Computed values

With PET-OMat-S+D3(BJ) (machine-learned potential), we obtain for KMgSb [P4/nmm] a mean lattice thermal conductivity at 300 K of 3.745 W/(m K), a lattice thermal conductivity across the c axis at 300 K of 4.721 W/(m K), a lattice thermal conductivity along the c axis at 300 K of 1.794 W/(m K) and a mean lattice thermal conductivity at 300 K with a single isotope of each element of 3.821 W/(m K).
Calculations on MgPbSe2 [P-3m1] with PET-OMAD-S (machine-learned potential) (remark: doubtful) yield a mean lattice thermal conductivity at 300 K of 1.669 W/(m K), a lattice thermal conductivity across the c axis at 300 K of 1.608 W/(m K), a lattice thermal conductivity along the c axis at 300 K of 1.791 W/(m K) and a mean lattice thermal conductivity at 300 K with a single isotope of each element of 1.682 W/(m K).
Calculations on BaCu2O2 [I41/amd] (6 GPa) with r²SCAN yield a mean lattice thermal conductivity at 300 K of 3.534 W/(m K), a lattice thermal conductivity across the c axis at 300 K of 3.910 W/(m K), a lattice thermal conductivity along the c axis at 300 K of 2.783 W/(m K) and a mean lattice thermal conductivity at 300 K with a single isotope of each element of 3.553 W/(m K).
Calculations on Li4OI2 [I4/mmm] with GGA-PBEsol (remark: doubtful) yield a mean lattice thermal conductivity at 300 K of 1.961 W/(m K), a mean lattice thermal conductivity at 300 K with a single isotope of each element of 1.971 W/(m K) and a birefringence (extraordinary less ordinary index) of -0.017.
Calculations on NaBeP [P-6m2] with GGA-PBEsol (remark: doubtful: two programs disagree under PBEsol) yield a mean lattice thermal conductivity at 300 K of 13.76 W/(m K), a lattice thermal conductivity across the c axis at 300 K of 17.90 W/(m K), a lattice thermal conductivity along the c axis at 300 K of 5.484 W/(m K) and a mean lattice thermal conductivity at 300 K with a single isotope of each element of 13.76 W/(m K).
With r²SCAN, we obtain for Rb2LiIrF6 [Fm-3m] a mean lattice thermal conductivity at 300 K of 1.433 W/(m K) and a mean lattice thermal conductivity at 300 K with a single isotope of each element of 1.434 W/(m K).
With PET-MAD-S 1.6 (machine-learned potential), we obtain for Al2WO6 [P-31m] (2.5 GPa) a mean lattice thermal conductivity at 300 K of 23.14 W/(m K), a lattice thermal conductivity across the c axis at 300 K of 21.99 W/(m K), a lattice thermal conductivity along the c axis at 300 K of 25.42 W/(m K) and a mean lattice thermal conductivity at 300 K with a single isotope of each element of 23.38 W/(m K).
Calculations on CdTe with r²SCAN yield a mean lattice thermal conductivity at 300 K of 6.489 W/(m K) and a mean lattice thermal conductivity at 300 K with a single isotope of each element of 6.628 W/(m K). Measurements on CdTe (F-43m) find a thermal conductivity of 7.5 W/(m K) (300 K).
Calculations on MgZn2Se3 [I-4m2] ((001) biaxial strain, ε = -3%) with r²SCAN yield a mean lattice thermal conductivity at 300 K of 13.36 W/(m K), a lattice thermal conductivity across the c axis at 300 K of 14.91 W/(m K) and a mean lattice thermal conductivity at 300 K with a single isotope of each element of 14.01 W/(m K). In experiments on unstrained MgZn2Se3 (alloy, P63mc), the thermal conductivity is 2.287 W/(m K) (295 K, photopyroelectric calorimetry).
Calculations on spinel Sc2CdSe4 with PET-MAD-S 1.6 (machine-learned potential) yield a mean lattice thermal conductivity at 300 K of 5.186 W/(m K) and a mean lattice thermal conductivity at 300 K with a single isotope of each element of 5.253 W/(m K).
Calculations on HfZrSi2O8 [I-4] ((001) biaxial strain, ε = -2.4%) with PET-OMat-S (machine-learned potential) yield a mean lattice thermal conductivity at 300 K of 12.07 W/(m K), a lattice thermal conductivity across the c axis at 300 K of 14.99 W/(m K), a lattice thermal conductivity along the c axis at 300 K of 6.223 W/(m K) and a mean lattice thermal conductivity at 300 K with a single isotope of each element of 12.20 W/(m K).
Calculations on Na2CO3 [P63/mcm] with r²SCAN yield a mean lattice thermal conductivity at 300 K of 4.518 W/(m K), a lattice thermal conductivity across the c axis at 300 K of 3.853 W/(m K), a lattice thermal conductivity along the c axis at 300 K of 5.848 W/(m K) and a mean lattice thermal conductivity at 300 K with a single isotope of each element of 4.581 W/(m K). In experiments on Na2CO3 (C2/m), the thermal conductivity is 2 W/(m K) and the thermal conductivity is 1.254 W/(m K) (solid).
With r²SCAN, we obtain for MgZn2SeTe2 [P3m1] (+1.2% uniaxial strain parallel to [0001]) a mean lattice thermal conductivity at 300 K of 6.549 W/(m K), a lattice thermal conductivity across the c axis at 300 K of 6.663 W/(m K), a lattice thermal conductivity along the c axis at 300 K of 6.319 W/(m K) and a mean lattice thermal conductivity at 300 K with a single isotope of each element of 6.766 W/(m K).
With r²SCAN, we obtain for Mg3ZnSe4 [R-3m] (10 GPa) a mean lattice thermal conductivity at 300 K of 4.979 W/(m K), a lattice thermal conductivity across the c axis at 300 K of 4.870 W/(m K), a lattice thermal conductivity along the c axis at 300 K of 5.197 W/(m K) and a mean lattice thermal conductivity at 300 K with a single isotope of each element of 5.108 W/(m K).
With PET-MAD-S 1.6 (machine-learned potential), we obtain for AlAs (+3% shear, axes [001] and [110]) a mean lattice thermal conductivity at 300 K of 93.39 W/(m K) and a mean lattice thermal conductivity at 300 K with a single isotope of each element of 93.39 W/(m K). When unstrained AlAs (F-43m) is measured, the thermal conductivity is 0.8 W/(cm K) (300 K).
With PET-OMat-S (machine-learned potential), we obtain for Sr2PbSe3 [P-3m1] a mean lattice thermal conductivity at 300 K of 1.443 W/(m K), a lattice thermal conductivity across the c axis at 300 K of 1.507 W/(m K), a lattice thermal conductivity along the c axis at 300 K of 1.315 W/(m K) and a mean lattice thermal conductivity at 300 K with a single isotope of each element of 1.452 W/(m K).
Calculations on AlGaSb2 [R3m] ((2+2) SL) with r²SCAN yield a mean lattice thermal conductivity at 300 K of 35.75 W/(m K), a lattice thermal conductivity across the c axis at 300 K of 38.88 W/(m K), a lattice thermal conductivity along the c axis at 300 K of 29.49 W/(m K) and a mean lattice thermal conductivity at 300 K with a single isotope of each element of 36.50 W/(m K).
With PET-OMat-S (machine-learned potential), we obtain for wurtzite BeTe [P63mc] (-0.75% biaxial strain in the (11-20) plane) a mean lattice thermal conductivity at 300 K of 63.73 W/(m K), a lattice thermal conductivity across the c axis at 300 K of 64.80 W/(m K), a lattice thermal conductivity along the c axis at 300 K of 61.60 W/(m K) and a mean lattice thermal conductivity at 300 K with a single isotope of each element of 121.6 W/(m K).
Calculations on MgCd2O3 [P-3m1] with PET-OMat-S (machine-learned potential) yield a mean lattice thermal conductivity at 300 K of 4.528 W/(m K), a lattice thermal conductivity across the c axis at 300 K of 4.681 W/(m K), a lattice thermal conductivity along the c axis at 300 K of 4.223 W/(m K) and a mean lattice thermal conductivity at 300 K with a single isotope of each element of 4.579 W/(m K).
With PET-MAD-S 1.6 (machine-learned potential), we obtain for BeCd2Te3 [P3m1] a mean lattice thermal conductivity at 300 K of 3.896 W/(m K), a lattice thermal conductivity across the c axis at 300 K of 4.085 W/(m K), a lattice thermal conductivity along the c axis at 300 K of 3.518 W/(m K) and a mean lattice thermal conductivity at 300 K with a single isotope of each element of 3.967 W/(m K).
With GGA-PBEsol, we obtain for zinc-blende HgSe [F-43m] a mean lattice thermal conductivity at 300 K of 1.475 W/(m K) and a mean lattice thermal conductivity at 300 K with a single isotope of each element of 1.478 W/(m K). In the lab, it shows a thermal conductivity of 0.01 W/(cm K) (300 K, lattice part).
Calculations on MgAs2 [I4122] (+1.8% shear, axes [110] and [001]) with PET-OMat-S+D3(BJ) (machine-learned potential) yield a mean lattice thermal conductivity at 300 K of 3.385 W/(m K), a lattice thermal conductivity across the c axis at 300 K of 2.802 W/(m K), a lattice thermal conductivity along the c axis at 300 K of 4.552 W/(m K) and a mean lattice thermal conductivity at 300 K with a single isotope of each element of 3.404 W/(m K).
With GGA-PBEsol, we obtain for zinc-blende BeS a mean lattice thermal conductivity at 300 K of 182.2 W/(m K) and a mean lattice thermal conductivity at 300 K with a single isotope of each element of 201.8 W/(m K).
With r²SCAN, we obtain for CaCdC2N4 [R-3m] ((1+1) SL) (remark: doubtful: two programs disagree under PBEsol) a mean lattice thermal conductivity at 300 K of 6.029 W/(m K), a lattice thermal conductivity across the c axis at 300 K of 6.365 W/(m K) and a mean lattice thermal conductivity at 300 K with a single isotope of each element of 6.072 W/(m K).
With PET-MAD-S 1.6 (machine-learned potential), we obtain for Al2O3 [R3m] (+1.5% biaxial strain in the (0001) plane) a mean lattice thermal conductivity at 300 K of 13.63 W/(m K), a lattice thermal conductivity across the c axis at 300 K of 12.62 W/(m K), a lattice thermal conductivity along the c axis at 300 K of 15.67 W/(m K) and a mean lattice thermal conductivity at 300 K with a single isotope of each element of 13.64 W/(m K). Measurements on unstrained Al2O3 (alumina) find a thermal conductivity of 30 W/(m K) (ceramic, 298 K). Measurements on unstrained Al2O3 (corundum, R-3c) find a thermal conductivity of 0.3 W/(cm K) (in the basal plane, 298 K). Measurements on unstrained Al2O3 (sapphire, R-3c) find a thermal conductivity of 40 W/(m K) (single crystal, along c, 298 K).
Calculations on BTeF [R3m] with rev-vdW-DF2 (remark: doubtful: two programs disagree under rev-vdW-DF2) yield a mean lattice thermal conductivity at 300 K of 9.538 W/(m K), a lattice thermal conductivity across the c axis at 300 K of 13.44 W/(m K), a lattice thermal conductivity along the c axis at 300 K of 1.745 W/(m K) and a mean lattice thermal conductivity at 300 K with a single isotope of each element of 9.847 W/(m K).
With PET-MAD-S 1.6 (machine-learned potential), we obtain for LiAlO2 [P41212] a mean lattice thermal conductivity at 300 K of 17.99 W/(m K), a lattice thermal conductivity across the c axis at 300 K of 16.41 W/(m K), a lattice thermal conductivity along the c axis at 300 K of 21.16 W/(m K) and a mean lattice thermal conductivity at 300 K with a single isotope of each element of 18.15 W/(m K). When it is measured, the thermal conductivity is 13.5 W/(m K) (300 K, experimental value quoted from Ortiz et al.).
Calculations on Al3PAsSb [P3m1] ((11-20) biaxial strain, ε = +0.8%) with PET-OMat-S (machine-learned potential) yield a mean lattice thermal conductivity at 300 K of 24.44 W/(m K), a lattice thermal conductivity across the c axis at 300 K of 28.40 W/(m K), a lattice thermal conductivity along the c axis at 300 K of 16.52 W/(m K) and a mean lattice thermal conductivity at 300 K with a single isotope of each element of 24.74 W/(m K).
Calculations on Mg2SSe [P-4m2] with PET-MAD-S 1.6 (machine-learned potential) yield a mean lattice thermal conductivity at 300 K of 21.64 W/(m K), a lattice thermal conductivity across the c axis at 300 K of 23.44 W/(m K), a lattice thermal conductivity along the c axis at 300 K of 18.04 W/(m K) and a mean lattice thermal conductivity at 300 K with a single isotope of each element of 23.29 W/(m K).
Calculations on CdZn2Se2Te [P3m1] with r²SCAN yield a mean lattice thermal conductivity at 300 K of 4.342 W/(m K), a lattice thermal conductivity across the c axis at 300 K of 4.633 W/(m K), a lattice thermal conductivity along the c axis at 300 K of 3.759 W/(m K) and a mean lattice thermal conductivity at 300 K with a single isotope of each element of 4.449 W/(m K).
With r²SCAN, we obtain for Li4HgN2 [R-3m] a mean lattice thermal conductivity at 300 K of 5.405 W/(m K), a lattice thermal conductivity across the c axis at 300 K of 4.694 W/(m K), a lattice thermal conductivity along the c axis at 300 K of 6.827 W/(m K) and a mean lattice thermal conductivity at 300 K with a single isotope of each element of 5.476 W/(m K).
Calculations on TiSi3C4 [P3m1] (2.5 GPa) with PET-OMAD-S (machine-learned potential) yield a mean lattice thermal conductivity at 300 K of 134.7 W/(m K), a lattice thermal conductivity across the c axis at 300 K of 172.1 W/(m K), a lattice thermal conductivity along the c axis at 300 K of 59.80 W/(m K) and a mean lattice thermal conductivity at 300 K with a single isotope of each element of 152.0 W/(m K).